DFT results

As measured, unstrained BeO (P42/mnm) has a volume of 6.97 Å³/atom (diffraction). According to Tersoff (force field), β-beryllium monoxide ((110) in-plane biaxial strain of +2%) has a V/N of 8 Å^3/atom.

According to r2SCAN meta-GGA, MoNb2Zn (P4/mmm) has a phonon contribution to the basal-plane electrical resistivity at 300 K of 16.69 μΩ-cm, a c-axis ρe-ph at 300 K of 21.59 μΩ-cm, a λep of 0.275 and a mean free path of electrons at 300 K of 9.670 nm.

At the HSE06 hybrid DFT level, SSe2Sr3 (P-3m1) shows a lowest zone-center optical phonon frequency (negative if imaginary) of 78.01 cm-1.

At the r2SCAN meta-GGA level, InOSc2Ti (P4/mmm) shows a density ρ of 5.337 g/cm³, a mean nearest-neighbour distance of 2.332 Å, a unit cell dimension a of 4.517 Å, a unit cell dimension c of 4.096 Å and a ⟨d⟩ from the In site to its 12 NNs of 3.097 Å.

According to r²SCAN+rVV10+SOC, ordered Sn1.5Si1.5Pb (Amm2) (at 2 gigapascals) has a V/N of 29 Å^3/atom.

At the HSE06 hybrid DFT level, Mg2S3Zn (P-3m1) (remark: doubtful: it includes the strain energy of another functional's geometry) shows a formation enthalpy of -1.2 eV per atom.

According to r2SCAN meta-GGA, Ag2ZnSnTe4 (I-4) (+2.25% biaxial strain in the (001) plane, other dimensions held) has a lowest zone-center optical phonon frequency (negative if imaginary) of 32.35 cm-1.

At the LDA (VWN) level, Al4Ge (I4/m) shows a calculated band-gap energy of 0.0 eV.

At the PBEsol+DMFT level, AsRhZr (F-43m) shows a long-time d-shell moment in the paramagnet (maximum over sites) of 0.000 μB and a max. d-shell μ_inst of 1.192 μB.

According to r2SCAN meta-GGA, La6N2SSe3 (C2) has a calculated band-gap energy of 0.0 eV.

According to r2SCAN meta-GGA, Ir3Au (R-3m) (-1% biaxial strain in the (0001) plane) has a lowest zone-center optical phonon frequency (negative if imaginary) of 55.75 cm-1.

According to Stillinger-Weber (force field), Cd3Hg2Se5 (R3m) (+1% biaxial strain in the (10-10) plane) has a V/N of 28 Å^3/atom.

At the GGA-PBEsol level, Sc3O (R-3c) shows an incompressibility of 93 GPa.

According to DFT-LDA, OPRuY (P4/nmm) (remark: doubtful: it includes the strain energy of another functional's geometry) has a formation enthalpy of -2.2 eV per atom.

According to GGA-PBEsol, Ca4GaSn (P4/mmm) has a formation enthalpy of -0.4 eV per atom.

According to PET-OMAD-S (machine-learned potential), AlIn4P2Sb3 (R3m) has a modulus of rigidity (Hill average) of 22.73 GPa, a polycrystalline Young's modulus (Hill) of 59.22 GPa, an elastic stiffness c11 of 83.03 GPa, an elastic stiffness c12 of 32.86 GPa, an elastic stiffness c13 of 31.17 GPa and an elastic stiffness c33 of 94.62 GPa.

At the Stillinger-Weber (force field) level, ordered CdS0.25Se0.75 (R3m) ((0001) in-plane biaxial strain of +2%) shows a lowest zone-center optical phonon frequency (negative if imaginary) of 51.38 cm-1.

At the rVV10 level, Hg2Ga2Se3Te (R3m) shows an electronic DOS in a window of about ±0.2 eV centered on the Fermi energy of 0.095 states/eV per atom.

According to GGA-PBEsol, BeF4H4Mg3 (C2) (remark: doubtful: the cell and its end members may not have kept one structure) has an E_mix (ref. BeHF and MgHF, both I212121) of 1.183 meV atom⁻¹.

According to GGA-PBEsol, CaO5SnTi (C2/c) has a mean high-frequency relative permittivity of 5.055 and a n_avg (long-wavelength limit, mean over directions) of 2.248.

At the HSE06 hybrid DFT level, CdMg2O6Zn3 (P3m1) ((10-10) in-plane biaxial strain of +0.8%) shows a calculated min. direct gap of 2.894 eV.

At the MACE-MPA-0 (machine-learned potential) level, Be3Se5TeZn3 (Cm) shows a formation enthalpy of -0.6 eV per atom.

According to GGA-PBEsol, Al2CuPt (I-4m2) has an electronic DOS in a window of about ±0.2 eV centered on the Fermi energy of 0.223 states/eV per atom, an average Fermi velocity of 8.232 10⁵ m/s, a modulus of rigidity (Hill average) of 64.58 GPa, a polycrystalline Young's modulus (Hill) of 171.9 GPa, an elastic stiffness c11 of 242.5 GPa and an elastic stiffness c12 of 158.9 GPa.

According to GGA-PBEsol, ScYZn2 (P4/mmm) has an electronic DOS in a window of about ±0.2 eV centered on the Fermi energy of 1.011 states/eV per atom, an average Fermi velocity of 2.447 10⁵ m/s, a modulus of rigidity (Hill average) of 39.87 GPa, a polycrystalline Young's modulus (Hill) of 101.5 GPa, an elastic stiffness c11 of 103.0 GPa and an elastic stiffness c12 of 59.56 GPa.